DFT results

RbCuZrTe3 (P21/m) / HSE06 hybrid DFT / calculated smallest direct gap: 0.62 eV
Ti2Ag (I4/mmm) / G₀W₀@r2SCAN / inelastic lifetime τ of 2 eV electrons in the G0W0 approximation: 3.4 fs / hot-electron inelastic mean free path at 2 eV calculated with G0W0: 1.1 nm / hot-electron inelastic mean free path at 5 eV calculated with G0W0: 0.6 nm / τ_h at 2 eV (G₀W₀): 3.9 fs / inelastic mean free path (IMFP) of 2 eV holes from G₀W₀: 1.3 nm
Gd4Al4O11 (Pm) / HSE06 hybrid DFT / calculated bandgap energy: 2.41 eV
Nd3AlGe3 (#63) / r2SCAN meta-GGA / modulus of rigidity (G): 49 GPa / Young's modulus of elasticity: 121 GPa
CuScS2 (P3m1) / r2SCANh / cell volume per atom: 18.2 Å³ per atom; vs experiment: volume = 18.40 Å³/atom (diffraction)
Li2Cu3 (#2) / DFT (PBEsol) / modulus of rigidity (G): 29 GPa / Young's modulus of elasticity: 76 GPa
Mg3MnSe4 (#215) / derived from Berry phases under strain for piezoelectricity (r2SCAN+rVV10, with HSE06's ε∞) / clamped piezoelectric film sensing FoM: 3.8 GV/m
GdAuTe2 (#113) / r2SCAN+rVV10 / heat of formation: -0.99 eV/atom
SrAlTaO5 (C2/c) / HSE06 hybrid DFT / calculated smallest direct gap: 5.63 eV / bandgap calculated with spin–orbit coupling (SOC): 5.47 eV
AgCd2AlSe4 (#121) / r2SCAN meta-GGA / modulus of rigidity (G): 17 GPa / Young's modulus of elasticity: 45 GPa
HgZn3Te4 (I-42m), temperature: 300, mass of: Hg, mass: 65.4 / Boltzmann equation in r2SCAN, with Hg's mass set to 65.4 / average lattice thermal conductivity at 300 K (BTE, r2SCAN) with the atomic mass of one element changed: 6.06 W m⁻¹ K⁻¹ / maximum directional κ_L at 300 K from the r2SCAN phonon Boltzmann transport equation with one element's mass modified: 6.21 W m⁻¹ K⁻¹ / smallest principal component of the lattice thermal conductivity tensor at 300 K from the Boltzmann transport equation with r²SCAN and a modified mass for one element: 5.75 W m⁻¹ K⁻¹ / κ_L,max/κ_L,min at 300 K (r²SCAN, BTE, mass of one element modified): 1.08 / κ_lat (avg., isotopically pure, 300 K, r2SCAN-BTE, mass of one element modified): 6.15 W m⁻¹ K⁻¹ / average phonon linewidth-to-frequency ratio at 300 K from the r2SCAN Boltzmann transport equation with the mass of one element modified: 1.52 %
Hf3BeN (Cmcm), (130) surface / r2SCAN meta-GGA / surface energy: 2.08 J/m^2
Mg2Sn2As3P (C2) / r2SCAN meta-GGA / r2SCAN-BTE κ_l ∥ a at 300 K: 13.41 W m⁻¹ K⁻¹ / b-axis κ_l at T = 300 K obtained by solving the BTE with the r²SCAN functional: 12.22 W m⁻¹ K⁻¹ / κ_ph ∥ c (300 K, BTE, r2SCAN): 11.97 W m⁻¹ K⁻¹ / Λ_50 at 300 K (phonon BTE, r2SCAN): 211.1 nm / mean κ_lat at 300 K with no phonon–isotope scattering (r2SCAN phonon BTE): 13.06 W m⁻¹ K⁻¹ / four-phonon scattering rate of heat-carrying phonons normalized to their total rate at 300 K (Boltzmann equation, r2SCAN functional): 8.6 %
Co3GaGe2 (#191) / r2SCAN meta-GGA / rms electron velocity at the Fermi level: 3.95 10⁵ m/s / plasma energy along the a direction: 2.10 eV / ħω_p,b: 2.10 eV / plasma frequency along the c axis: 4.66 eV
hcp Y (#194) / r2SCAN meta-GGA / bulk modulus: 41 GPa; vs experiment: bulk modulus = 40 GPa (hcp, equation of state fit)
BiInS2 (P21/m), (11-2) surface / r2SCAN+rVV10 / surface energy: 0.45 J/m^2
TiSbO4 (#2) / r2SCAN meta-GGA / r2SCAN-BTE κ_l ∥ a at 300 K: 3.01 W m⁻¹ K⁻¹ / b-axis κ_l at T = 300 K obtained by solving the BTE with the r²SCAN functional: 2.12 W m⁻¹ K⁻¹ / κ_ph ∥ c (300 K, BTE, r2SCAN): 2.45 W m⁻¹ K⁻¹ / Λ_50 at 300 K (phonon BTE, r2SCAN): 14.3 nm / mean κ_lat at 300 K with no phonon–isotope scattering (r2SCAN phonon BTE): 2.54 W m⁻¹ K⁻¹ / four-phonon scattering rate of heat-carrying phonons normalized to their total rate at 300 K (Boltzmann equation, r2SCAN functional): 14.8 %
SiTe (#62) / r2SCAN+D4 / calculated bandgap energy: 0.06 eV; vs experiment: SiTe (amorphous): optical gap = 1.24 eV (mobility edge to mobility edge transition, pump-probe reflectivity)
ZnGa2GeN4 (#31) / r2SCAN meta-GGA (remark: without LO-TO splitting) / highest Γ-point phonon frequency: 753 cm-1
NaZnSb (#129) / r2SCAN meta-GGA / cell volume per atom: 24.2 Å³ per atom; vs experiment: volume = 24.61 Å³/atom (diffraction)
(10-13)-oriented Ra2BaO3 surface (#164) / r2SCAN meta-GGA / surface energy: 0.48 J/m^2
LaMoO4 (#15) / HSE06 hybrid DFT / largest local moment: 0.45 μ_B / magnetisation μ_0M: 0.00 T / ferromagnetic stabilization energy relative to the lowest competing magnetic order: -4 meV per magnetic atom
La4GeTe3 (#65), wavelength: 633, thickness: 10 / DFT (PBEsol) / plasma energy (minimum over polarisation directions): 3.24 eV / median-to-maximum ratio of the plasma frequencies along the three principal axes: 0.98 / 633 nm reflectivity: 31 % / plasmonic quality factor −ε_1/ε_2 at 633 nm: 0.00 / lightness L*: 62 / color coordinate a*: -1
Hf4N3 (R-3m) / DFT (PBEsol) / modulus of rigidity (G): 135 GPa / Young's modulus of elasticity: 340 GPa
MnFeSi2 (#225) / r2SCAN meta-GGA / heat of formation: -0.20 eV/atom
(100)-oriented B20 MnSi surface / r2SCAN+rVV10 / vacuum work function: 4.45 eV
L12 NbAl3 / r2SCAN+rVV10 / magnetic moment per atom: 0.00 μB per atom
La4SnTe3 (P2/c) / r2SCAN meta-GGA / r2SCAN resistivity of a square wire of width 8 nm at 300 K: 61.0 μΩ cm
Ba5V5O14 (#164) / r2SCAN with the gap of HSE06, with independent particles / film extinction coefficient at 365 nm: 0.06 / index of refraction of the film at 365 nm: 1.95
(11-1)-oriented Ti2TaC2 surface (#15) / r2SCAN meta-GGA / surface energy: 2.62 J/m^2
La3InTe2 (#12), temperature: 300 / HSE06 hybrid DFT / fractional four-phonon scattering rate Γ_4/Γ_tot of heat-carrying phonons at 300 K from the HSE06 Boltzmann transport equation (BTE): 11.8 % / thermal-conductivity-weighted median phonon mean free path at 300 K from HSE06 BTE calculations: 36.4 nm
HT-LiCoO2 / r2SCAN+rVV10 / heat of formation: -1.80 eV/atom; vs experiment: formation enthalpy = -679.6 kJ/mol (powder, 300 K)